r²SCAN predicts that LuNiGa4 [Cmcm] has a bulk modulus of 103 GPa.
G0W0 from r2SCAN gives ScAsTe [Pnma] a computed band gap by G0W0 of 0.61 eV.
G0W0 from r2SCAN predicts that KInTe2 [I4/mcm] (start: r²SCAN) has a least direct gap by G0W0 from r2SCAN of 2.41 eV and an excess of the least direct gap over the band gap by G0W0 from r2SCAN of 0.26 eV.
PET-MAD, by classical dynamics predicts that HfTiN2 [R-3m] (temperature: 1600) has a mean linear thermal expansion from 300 K to 1600 K in dynamics under a universal potential of 9.3 10⁻⁶/K.
r²SCAN gives Ba2SrB18 [P4/mmm] a net magnetic moment of 0.00 μB/atom.
r²SCAN predicts that Sc2Ge2O7 (scandium digermanate) [P-1] has a bulk modulus of 158 GPa.
r²SCAN gives the dilute limit of V doping in Ir3Si2 [P-3m1] a heat of solution of V of -0.82 eV, a heat of solution of V at saturation of 0.74 eV and a change of volume by one atom of V of 2.2 Å³.
r²SCAN predicts that a Fe2Co13(2-10) slab [P-1] has a work function of 5.06 eV.
r²SCAN gives an YNiRh2B(112) slab [P4/mmm] (without spin polarization) a surface energy of 2.34 J/m2.
r²SCAN predicts that CaPt4In6 [P-6m2] has a shear modulus of 25 GPa and a Young's modulus of 71 GPa.
an estimate of Ce³⁺'s light (PBEsol ΔSCF and a learned potential's force constants, scaled to measurement) predicts that NaLuCl4 [Pbcn] has an estimated energy of Ce³⁺'s 5d-4f emission of 3.51 eV.
r²SCAN gives Sc4GeTe4 [R-3m] (elements: metals) an energy of the cheapest swap of two unlike atoms of 0.68 eV.
the RPA on the rivals' mixture (on r2SCAN's orbitals) gives Ti3N2 [R-3c] an energy above the rivals' mixture by the RPA of 52 meV per atom.
r²SCAN predicts that an YGa3N4(010) slab [Cm] has an ionization energy of 4.37 eV.
r²SCAN predicts that a CaMo5O8(012) slab [P2_1/c] has a surface energy of 2.08 J/m2.
r2SCAN+rVV10 gives Hf6N5 [C2/m] a formation energy of -1.82 eV/atom.
r²SCAN gives La3Pd6Al2 [Im-3m] a bulk modulus of 91 GPa.
r²SCAN predicts that Ca2RuSi2 [Immm] has a bulk modulus of 80 GPa.
r²SCAN gives a neutral missing Ag atom (v_Ag) in Ag2InGaTe4 [I-4] (Ag-rich) a formation energy of 0.52 eV.
Measurements on MnRh (Pm-3m) find a volume of 14.20 Å³/atom (diffraction). LDA predicts that MnRh [Pm-3m] (compare: elements) has a volume in LDA of 12.83 Å³ per atom, a formation energy in LDA of 0.092 eV per atom and a largest moment on an atom in LDA of 3.20 μB.
r2SCAN, against HSE06's band edges predicts that Ni in an interstitial position (Ni_i) in beta-iron tetraphosphide [C2/c] has a defect's donor level, below the conduction-band bottom of 1.40 eV and a defect's deepest level, from the nearer band edge of 0.33 eV.
r²SCAN predicts that Ti3GeN2 [P6_3/mmc] has a share of the equilibrium shape on {0001} of 2.6 %.
r²SCAN gives Hf2CoP [P2_1/m] a net magnetic moment of 0.00 μB/atom.
r²SCAN gives Ti6C5 [C2/m] a volume of 11.1 Å³/atom.
r2SCANh gives CuIn3Sb2Te2 [P-4m2] a computed band gap of 0.58 eV.
PBEsol gives a ScZr2Sb(112) slab [P4_2/mmc] a surface energy of 1.32 J/m2.
r²SCAN predicts that Hf2Zr2Al3 [P6/mmm] has a bulk modulus of 119 GPa.
r²SCAN gives the (110) surface of BeZnGe2As4 [I-4] (remark: perhaps lowered by a distortion) a surface energy of 0.90 J/m2.
r²SCAN gives NaSrFe4As4 [Cmmm] a largest atomic moment of 2.87 μB, a magnetisation of 0.00 T, a size of the spin polarisation at Fermi level of 0.00 % and a lead of parallel spins over the best other order of -218 meV per magnetic atom.
r²SCAN gives a RbZr5S8(20-1) slab [C2/m] an adsorption energy of H by r2SCAN of 0.14 eV, an adsorption energy of OH by r2SCAN of -1.503 eV and an adsorption energy of H less that of OH by r2SCAN of 1.64 eV.
As measured, SrTiO3 (cubic perovskite, Pm-3m) has an ionisation energy of 7.5 eV ((001) face, photoelectron spectroscopy). r²SCAN predicts that the (110) face of tausonite (strontium titanium oxide) has an ionization energy of 6.31 eV.
r2SCAN+rVV10 predicts that an Ag2CdSnSe3S(001) slab [Cm] (remark: may be polar) has a surface energy of 0.88 J/m2.